{"formula": "SiGe", "sg": "Pnma", "case": "+3% uniaxial strain along [010], other dimensions held", "xc": "DFT-PBE", "strain energy per atom [meV/atom]": 9.222, "uniaxial stress σ (positive in tension) [GPa]": 4.249}
{"formula": "Cu6 In1 Sn1", "sg": "Pmm2", "xc": "DFT-PBE", "a-axis lattice constant [Å]": 2.976, "lattice constant b [Å]": 8.192, "density [g/cm³]": 8.193, "mean nearest-neighbour (NN) spacing [Å]": 2.589}
{"formula": "MnP-type FeAs", "sg": "Pnma", "case": "+3% biaxial strain in the (001) plane, other dimensions held", "xc": "DFT-PBEsol", "mean nearest-neighbour (NN) spacing [Å]": 2.338, "d_min(Fe–first shell) [Å]": 2.338, "longest Fe bond length in the first coordination shell [Å]": 2.488}
{"formula": "Co1 Ni1 Ru1 Si6", "sg": "P3m1", "xc": "DFT (r2SCAN)", "E_f [eV per atom]": -0.36}
{"formula": "Fe1 S1", "case": "two-dimensional (2D) nanosheet, -0.75% uniaxial strain in its plane, at right angles to a shortest lattice vector", "xc": "DFT (r2SCAN)", "density of states within about 0.2 eV of the Fermi energy [states/eV per atom]": 0.455}
{"formula": "trigonal Se", "sg": "P3221", "xc": "PBE+D3(BJ)", "a-axis lattice constant [Å]": 4.060, "cell length c [Å]": 5.136, "density [g/cm³]": 5.367, "mean nearest-neighbour (NN) spacing [Å]": 2.445, "d_min(Se–first shell) [Å]": 2.445, "longest Se bond length in the first coordination shell [Å]": 2.445, "experiment": "a = 4.368, c = 4.958 Å (trigonal chain structure, x-ray diffraction), density 4.79 g/cm³ (metallic, 298 K)"}
{"formula": "Ga2 N1 P1", "sg": "P-4m2", "xc": "optB88-vdW", "computed band gap [eV]": 0.00}
{"formula": "ordered Sn0.5Ge0.5Se0.5Te0.5", "sg": "Pm", "xc": "GW (G₀W₀@PBEsol)", "computed band gap [eV]": 0.71}
{"formula": "Au2 Pd1 Sn1", "sg": "Fm-3m", "case": "on the lattice of Au2NiSn", "xc": "DFT-PBEsol", "computed band gap [eV]": 0.00}
{"formula": "Cu1 Mg1 O2", "sg": "P3m1", "case": "P3m1 order with 38% unlike pairs", "xc": "PBE+U", "remark": "doubtful", "largest atomic spin magnetic moment [μB]": 0.747}
{"formula": "C1 N2 Nb1 Ti2", "sg": "P-3m1", "xc": "MACE-MPA-0 (machine-learned potential)", "E_f [eV per atom]": -1.28}
{"formula": "C1 N1 Nb1 Ta1", "sg": "Pm", "case": "-1% biaxial strain in the (001) plane", "xc": "SevenNet-l3i5 (machine-learned potential)", "mean atomic volume [Å³ per atom]": 11.2}
{"formula": "Mn5 O8", "sg": "C2/m", "xc": "DFT-PBEsol", "remark": "doubtful: this method may have relaxed the cell to another structure than the given one", "mean atomic volume [Å³ per atom]": 10.0, "experiment": "volume 10.42 Å³/atom (diffraction)"}
{"formula": "C1 N4 Nb4 Ta1", "sg": "Amm2", "case": "+2.25% shear strain between [010] and [100]", "xc": "PET-OMAD-S (machine-learned potential)", "strain energy per atom [meV/atom]": 2.917, "shearing stress (τ) [GPa]": 3.824}
{"formula": "Ge1 Hg1 Sb2", "sg": "R3m", "xc": "MACE-MPA-0 (machine-learned potential)", "E_f [eV per atom]": 0.15}
{"formula": "Lu3 Nb1 O7", "sg": "Cmmm", "xc": "MACE-MPA-0+D3(BJ) (machine-learned potential)", "mean atomic volume [Å³ per atom]": 12.8}